{"formula": "Rh5Cd", "sg": "P4/mmm", "xc": "PET-OMat-S (machine-learned potential)", "V/N [Å³/atom]": 15.0}
{"formula": "CGe₂Si₂", "sg": "R3m", "xc": "r2SCAN+rVV10", "V/N [Å³/atom]": 16.7}
{"formula": "TlGeSbI₆", "sg": "P312", "xc": "vdW-DF2", "V/N [Å³/atom]": 45.6}
{"formula": "Cr₂MoRh₆Pt₃", "sg": "C2/m", "xc": "SevenNet-0 (machine-learned potential)", "V/N [Å³/atom]": 14.4}
{"formula": "SiGe", "sg": "P6₃mc", "case": "+0.5% biaxial strain parallel to (101̄0)", "xc": "PET-MAD-S 1.6 (machine-learned potential)", "V/N [Å³/atom]": 21.6}
{"formula": "InAlP₂", "sg": "P4̄m2", "case": "+1% biaxial strain parallel to (001)", "xc": "PET-OMat-S+D3(BJ) (machine-learned potential)", "V/N [Å³/atom]": 22.9}
{"formula": "ZnSc₂In", "sg": "Pmmm", "xc": "r2SCAN", "V/N [Å³/atom]": 20.3}
{"formula": "Be₃Zn₃S₅Se", "sg": "P3m1", "case": "-1% biaxial strain parallel to (0001)", "xc": "PET-MAD-S 1.6 (machine-learned potential)", "V/N [Å³/atom]": 17.2}
{"formula": "Be₂C₃", "sg": "Pnnm", "case": "uniaxial strain ∥ [010]: +1.2%", "xc": "r2SCAN", "V/N [Å³/atom]": 8.2}
{"formula": "Pt₃AuZn₂", "sg": "P4/mmm", "xc": "r2SCAN+SOC", "V/N [Å³/atom]": 14.8}
{"formula": "TaTiVN3", "sg": "P-6", "xc": "r2SCAN+SOC", "V/N [Å³/atom]": 10.4}
{"formula": "Sr₄SbPBr₂", "sg": "I4̄m2", "case": "at 4 GPa", "xc": "PBEsol", "V/N [Å³/atom]": 29.4}
{"formula": "Mg₂ZnS₃", "sg": "Cc", "xc": "r2SCAN+D3(BJ)", "V/N [Å³/atom]": 21.3}
{"formula": "Zr2VAlN2", "sg": "Imm2", "xc": "r2SCAN", "V/N [Å³/atom]": 13.9}
{"formula": "In₄BAs₃Sb₂", "sg": "Cm", "xc": "HSEsol+SOC", "V/N [Å³/atom]": 26.4}
{"formula": "Cs₂MnF₅", "sg": "P4/mmm", "xc": "PBEsol", "V/N [Å³/atom]": 21.2}
{"formula": "Ca₂MgO₃", "sg": "Immm", "case": "at 1.5 GPa", "xc": "mBEEF", "V/N [Å³/atom]": 12.5}
{"formula": "Ag₂HgSnS₂Se₂", "sg": "C2", "xc": "HSE06", "V/N [Å³/atom]": 26.5}
{"formula": "ruthenium diboride", "sg": "Pmmn", "case": "+0.5% biaxial strain parallel to (100)", "measured": "unstrained RuB2 (Pmmn): volume = 8.97 Å³/atom (diffraction)", "xc": "HSE06", "V/N [Å³/atom]": 8.9}
{"formula": "CaCuO₂", "sg": "P4/mmm", "case": "uniaxial strain ∥ [110]: -1.5%", "xc": "HSE06", "V/N [Å³/atom]": 11.6}
{"formula": "ScZr₄Cd", "sg": "Cmmm", "xc": "PET-MAD-S 1.6 (machine-learned potential)", "V/N [Å³/atom]": 22.8}
{"formula": "Sn₂PtS₅Se", "sg": "P3m1", "xc": "r2SCAN+rVV10", "V/N [Å³/atom]": 22.0}
{"formula": "NiCuAg3", "sg": "Cm", "xc": "AM05", "V/N [Å³/atom]": 14.3}
{"formula": "Zr₂SnSSe₅", "sg": "P3m1", "xc": "LDA", "V/N [Å³/atom]": 23.8}
{"formula": "Zn₃Al", "sg": "P6̄m2", "xc": "HSE06", "V/N [Å³/atom]": 15.7}
{"formula": "Tl₂H₂I₃Br", "sg": "Fmm2", "case": "+1% biaxial strain parallel to (001)", "xc": "SCAN+rVV10", "V/N [Å³/atom]": 31.7}
{"formula": "Nb2S", "sg": "P4/nmm", "case": "+2% uniaxial strain along [110]", "xc": "HSE06+D3(BJ)", "V/N [Å³/atom]": 16.0}
{"formula": "Cd₃S₂Te", "sg": "Imm2", "xc": "PET-OMAD-S (machine-learned potential)", "V/N [Å³/atom]": 27.6}
{"formula": "TiPd₂Zn", "sg": "P4/mmm", "xc": "PBEsol", "V/N [Å³/atom]": 14.6}
{"formula": "Mo₂PtRh", "sg": "P4/mmm", "xc": "optB88-vdW", "V/N [Å³/atom]": 15.1}
{"formula": "ZrTi₂Se₆", "sg": "R3̄", "case": "+1.5% biaxial strain parallel to (0001)", "xc": "rVV10", "V/N [Å³/atom]": 24.1}
{"formula": "HfNb₂N", "sg": "P4/nmm", "xc": "HSE06", "V/N [Å³/atom]": 15.0}